DFT results

| formula | symmetry | system | method | remark | result | experiment |
|---|---|---|---|---|---|---|
| Sn<sub>2</sub>Pd<sub>2</sub>La | C2/m, No. 12 | (1 0 0) slab, 8.4 Å thick | DFT-HSE06 | - | work function 4.09 eV | - |
| PbZn<sub>2</sub>Y<sub>2</sub> | P4/mbm, No. 127 | - | DFT-HSE06 | doubtful: it includes the strain energy of another functional's geometry | energy of formation -0.51 eV/atom | - |
| ScGe | - | (001) film, about 10 Å thick, with Y for the outermost Sc | DFT-HSE06 | - | work function 2.64 eV | - |
| ThCr2Si2-type SmCo2Si2 (101) surface | - | 10.8 Å film | DFT-PBEsol | - | work function 4.67 eV | - |
| Nb<sub>9</sub>Ta | P4/mmm, No. 123 | (1 1 0) slab, 6.9 Å thick | DFT-HSE06 | doubtful | density of states within about 0.2 eV of the Fermi level 1.011 states/eV per atom | - |
| Pt<sub>2</sub>Mo | Immm, No. 71 | - | DFT-r2SCAN | - | lattice constant a 2.763 Å; lattice constant b 3.959 Å; lattice constant c 8.313 Å; density 17.76 g/cm³; mean distance to the nearest neighbour 2.732 Å; shortest distance between two atoms 2.717 Å | a = 2.765, b = 3.938, c = 8.296 Å (diffraction, on the paper's own axes) |
| Cu<sub>2</sub>SrBaSi<sub>2</sub> | - | thin (11-20)-oriented layer, t ≈ 8 Å, outermost Ba atoms replaced with Cs | DFT-PBEsol | - | density of states within about 0.2 eV of the Fermi level 0.825 states/eV per atom | - |
| V<sub>3</sub>CaO<sub>8</sub> | C2/m, No. 12 | (1 1 0) slab, 9.3 Å thick | vdW-DF2 | - | electron affinity 5.16 eV | - |